Crystal, Symmetry, System, Method, Result, experiment
InCu7O4, P2/m, -, PBE, E_f -0.4 eV per atom, -
3R-MoSSe, R3m, -, GW (G0W0 from PBE), calculated Eg 1.0 eV, "MoSSe (P3m1): optical gap 1.78 eV (film, 1 layer, 0 K, photoluminescence of the neutral exciton)"
MoSi₄Ta₃, Pm, -, PBE, Ta-site bond length averaged over the 7 nearest neighbours 2.651 Å, -
ordered Ge₁.₅Si₁.₅N₄, Imm2, +1.5% equibiaxial strain in (100), r2SCAN, volume 9 Å³/atom, -